Simulation summary

## ordered In0.75Ga0.25N (space group #6), applied [010]–[100] shear of +3.6%
CHGNet 0.3.0 (machine-learned potential) results
lowest optical phonon at the zone centre (negative if imaginary): 69.39 cm⁻¹

## V2SbTe (space group P-6m2)
hybrid DFT (HSE06) results
remark: not the ground state
largest spin moment on one atom: 2.318 μB

## wurtzite ZnO (space group P63mc), +3% uniaxial strain along [0001]
PET-OMAD-S (machine-learned potential) results
volume: 12 Å³/atom
experiment: unstrained ZnO (P63mc): volume = 11.90 Å³/atom (293 K, diffraction)

## TiIn (space group Pm-3m), on the lattice of HfIn
AM05 results
density of states within about 0.2 eV of the Fermi level: 1.538 states/eV per atom
spin polarisation near the Fermi level: 16.93 %
largest spin moment on one atom: 0.422 μB

## BiRuO3 (space group #161)
MACE-MPA-0 (machine-learned potential) results
lowest optical phonon at the zone centre (negative if imaginary): 89.63 cm⁻¹

## Sr4MnRe2O12 (space group #160)
DFT (r2SCAN) results
theoretical gap between filled and empty bands at the mesh's k-points, which can be wider than the band gap (0 if under 0.1 eV): 0.49 eV

## Co2Ni2Pb3Sb9 (space group Cm)
DFT (PBE) results
energy of formation: -0.1 eV/atom

## KLaSn2O6 (space group #123)
DFT (PBEsol) results
remark: without LO-TO splitting
top optical phonon: 732 cm-1

## Hf3SSe4Te (space group #156)
PBE+D3(BJ) results
volume: 24 Å³/atom

## PbS (space group F-43m)
GW (G0W0 from PBE) results
theoretical smallest direct gap: 1.751 eV
experiment: PbS (rocksalt, Fm-3m): smallest direct gap = 0.41 eV (300 K)

## LaTaO4 (space group P-4m2)
WC results
remark: doubtful: it includes the strain energy of another functional's geometry
energy of formation: -3.0 eV/atom

## Mo4S3Se4Te (space group Pm)
HSE06@PBE results
theoretical band gap: 1.1 eV